compound; symmetry; case; method; remark; result; experimental value
Hg3AsSe3SI; P63mc; freestanding sheet, 2 layers; r2SCAN+D3(BJ); -; effective mass of electrons 0.27 mₑ; -
Nb2O5; Pmmn; -; LDA; doubtful: it includes the strain energy of another functional's geometry; formation energy -3.00 eV atom⁻¹; Nb2O5 (α, P2/m): formation enthalpy = -1899.5 kJ/mol (298 K)
A-type Y2O3; P-3m1; N substituting for O (6-fold site), 16.7% N; HSE; -; "calculated max. energy gap near E_F 2.732 eV; calculated HOMO-LUMO energy gap ΔE_HL 1.265 eV; net spin magnetic moment per cell 1 μB; maximum local spin moment 0.548 μB"; undoped Y2O3 (cubic bixbyite, Ia-3): optical gap = 5.71 eV (powder, diffuse reflectance)
Mg2Hg2SeTe3; Pm; -; GGA-PBEsol; -; B_0 40 GPa; -
Ta2O5; Pmmn; (010) surface, 6.6 Å film; HSE06@PBE; -; calculated E_g (direct) 4.750 eV; bulk Ta2O5 (Amm2): band gap = 4.0 eV (powder, diffuse reflectance)
ScInAl2Zn2O8; Pm; -; WC; -; mean atomic volume 11.1 Å^3/atom; -
gallium(III) sulfide (Ga2S3); Imm2; -; HSE; -; calculated VBM–CBM gap 2.63 eV; Ga2S3 (Cc): band gap = 3.2 eV
W2MoReSe8; Pmm2; As_Se center (site 1 of 4), 1 in 16; rev-vdW-DF2; -; electronic DOS in a window of about ±0.4 eV centered on the Fermi energy 0.348 states/eV per atom; -
Ru; Fm-3m; Zn substituting for Ru, 1 in 27; GGA-PBE; -; electronic DOS in a window of about ±0.4 eV centered on the Fermi energy 1.051 states/eV per atom; -
ZrGeSi4O12; C222; -; r²SCAN; doubtful; harmonic average of the effective mass of holes over crystal directions 2.498 mₑ; -
(11-20) HgZnSeTe surface; R3m; 4.4 Å film; PBE+D4; -; conduction band minimum below the vacuum level 3.50 eV; -
delta-Pd2Al3; -; Pt_Pd center, 1 in 12; GGA-PBE; -; "unit-cell edge length a 4.234 Å; lattice parameter c 5.234 Å; mean dopant–neighbour distance over the 11 closest atoms 2.712 Å; relative change in volume per atom 0.020 %"; -